Computed values

Experimentally, HfO2 (P21/c) has a volume of 11.53 Å³/atom (diffraction). At the r2SCAN+D3(BJ) level, anatase HfO₂ shows an atomic volume of 13.9 Å³ per atom.
According to SevenNet-l3i5 (machine-learned potential), orthorhombic Cd₃CS (Pmmm) has an atomic volume of 21.3 Å³ per atom.